compound, space group, system, functional, remark, result, expt.
CdI2-type hafnium disulfide, -, -4.5% uniaxial strain along [11-20], r2SCAN+D3(BJ), -, cell volume per atom 21.5 Å³/atom, -
monoclinic LaIn2BiTe4, "P2/m, monoclinic", -, DFT-PBEsol, -, cell volume per atom 33.9 Å³/atom, -
hexagonal Au3Ag2In, "P-6m2, hexagonal", -, DFT-HSE06, -, min. optical phonon freq. at Γ (imag. as negative) 32.94 cm⁻¹, -
β-lead dioxide, -, -2.4% biaxial strain in the (100) plane, vdW-DF3-opt1, -, cell volume per atom 14.2 Å³/atom, unstrained PbO2 (P42/mnm): volume 13.88 Å³/atom (diffraction)
monoclinic Rb2HfCl2I4, "C2/m, monoclinic", -, HSEsol, without LO-TO splitting, top zone-centre optical mode 298 cm⁻¹, -
tetragonal CoPt4, "I4/m, tetragonal", -, MACE-MPA-0 (machine-learned potential), without LO-TO splitting, top zone-centre optical mode 170 cm⁻¹, -
hexagonal Ti6GaAs2, "P-62m, hexagonal", -, DFT-HSE06, -, incompressibility 146 GPa, -
zinc blende Si0.5Ge0.5, -, +3.6% biaxial strain in the (111) plane, DFT-PBEsol, -, cell volume per atom 22.5 Å³/atom, -
trigonal zinc silicon nitride, "P3m1, trigonal", +0.75% uniaxial strain along [11-20], MACE-MPA-0 (machine-learned potential), -, cell volume per atom 10.9 Å³/atom, -
Ir3ZnGa2, P4/mmm, -, DFT-PBEsol, without LO-TO splitting, top zone-centre optical mode 257 cm⁻¹, -
tetragonal ordered GaAs0.5Sb0.5, "P-4m2, tetragonal", -, B1WC, -, calculated min. direct gap 0.731 eV, "GaAs0.5Sb0.5 (alloy, F-43m): band gap 0.81 eV"
InAlPSb, Pmm2, -1% biaxial strain in the (001) plane, DFT-PBEsol, -, cell volume per atom 26.6 Å³/atom, -
trigonal CoAuIn3, "P3m1, trigonal", at 9 GPa, PBEsol+DMFT, -, maximum dynamically screened moment of a d shell in the paramagnetic state 0.135 μB; largest instantaneous d-electron local moment 1.359 μB; quasiparticle mass renormalization 1.285, -
CuSi2, Fm-3m, -, PBEsol+SOC, -, mean density of states in a window of roughly ±0.2 eV centred on EF 0.357 states/eV per atom, -
cubic Sr2LuFeO6, "Fm-3m, cubic", -, WC, not the ground state, largest atomic spin magnetic moment 2.311 μB, -
monoclinic TaWGe2Si2, "C2/m, monoclinic", -, DFT-r2SCAN, -, cell volume per atom 14.7 Å³/atom, -